How well do first-principles methods describe LiBC4N4 (P-43m)?

Lattice constant a: calculated: GGA-PBEsol 5.498 Å; r²SCAN 5.49 Å | measured: 5.481 Å (X-ray diffraction); 5.476 Å (cubic)
Density: calculated: r²SCAN+rVV10 1.24 g/cm³; r²SCAN 1.22 g/cm³; HSE 1.21 g/cm³; GGA-PBE 1.19 g/cm³; GGA-PBEsol 1.218 g/cm³ | measured: 1.228 g/cm³ (cubic, calculated from X-ray cell)